Calculated properties

compound; space group; case; theory; remark; result; measured
ordered Sc0.5In0.5N; I4_1/amd; -; PBEsol; -; volume 11.9 Å³/atom; -
ZnRh2Hf; Fm-3m; -; MS0; -; density of states within about 0.2 eV of the Fermi level 0.125 states/eV per atom; -
HfLu2C2; Immm; -; r2SCAN; -; volume 16.7 Å³/atom; -
2H-stannic sulfide; P-3m1; under biaxial strain of -1.5% in the (0001) plane; HSE06+D3(BJ); -; computed band gap 2.33 eV; SnS2 (P-3m1): band gap = 2.22 eV (single crystal, n-type, grown by chlorine vapor transport)
Mn2MgNAs; Cmcm; -; PBEsol; -; "density 6.208 g/cm³; mean distance to the nearest neighbour 1.970 Å; lattice constant a 3.066 Å; lattice constant b 11.33 Å; lattice constant c 6.872 Å; mean distance from the Mg site to its 4 nearest neighbours 2.315 Å"; -
HgCdC4N4Se2S2; C2; -; PBEsol; -; "shear modulus (Hill average) 2.84 GPa; Young's modulus (Hill average) 7.14 GPa; highest zone-centre vibration of the computed cell 2158 cm⁻¹; energy of mixing from CdHgC4N4Se4 and CdHgC4N4S4 in the I-4 structure 0.089 meV/atom; Poisson's ratio (Hill average) 0.257; longitudinal speed of sound in a polycrystal 1.607 km/s"; -
Cd2ZnSe3; P3m1; ε_[0001] = -2%, uniaxial; PBEsol; -; lowest optical phonon at the zone centre (negative if imaginary) 22.40 cm⁻¹; -
NbPt3; Pm-3m; +0.5% biaxial strain in the (001) plane; CHGNet 0.3.0 (machine-learned potential); -; volume 16.1 Å³/atom; unstrained NbPt3 (P21/m): volume = 15.35 Å³/atom (diffraction)
Mg3Pb4Se2Te5; R3m; -; HSE06; -; mean electron effective mass 0.63 m_e; -
Pb4SnS3Se2; I4mm; -; LDA; without LO-TO splitting; highest zone-center phonon frequency 205 cm-1; -
BiNa2Cs; Pmmn; ε_[010] = -1.5%, uniaxial; MACE-MPA-0 (machine-learned potential); -; "energy relative to the unstrained cell 0.304 meV/atom; uniaxial stress, positive in tension -0.168 GPa"; -
cubic titanium disulphide; -; under biaxial strain of -2.25% in the (110) plane; PBEsol; -; computed band gap 0.00 eV; unstrained TiS2 (C6 (CdI2 type), P-3m1): optical gap = 0.7 eV (298 K, near-stoichiometric, slightly Ti-rich)
boron monophosphide (BP); P6_3/mmc; 2 GPa; r²SCAN+rVV10; -; "density of states within about 0.2 eV of the Fermi level 0.248 states/eV per atom; mean Fermi velocity 11.21 10⁵ m/s"; -
GaMo2C; C2/m; -; PBEsol; doubtful: it relaxed to a cell whose proportions differ from the given one's by over 8%; formation energy -0.11 eV/atom; -
CsCdYF6; P312; -; BEEF-vdW; -; lowest optical phonon at the zone centre (negative if imaginary) 55.55 cm⁻¹; -
AuNiIr4; P4/mmm; -; r2SCAN; -; lowest optical phonon at the zone centre (negative if imaginary) 57.59 cm⁻¹; -